Calculated properties

- intermetallic OsZr (space group #221): DFT (PBE) density 13.24 g/cm³, mean distance to the nearest neighbour 2.841 Å, lattice constant a 3.281 Å, mean distance from the Os site to its 8 nearest neighbours 2.841 Å; vs observed: a = 3.263 Å (diffraction)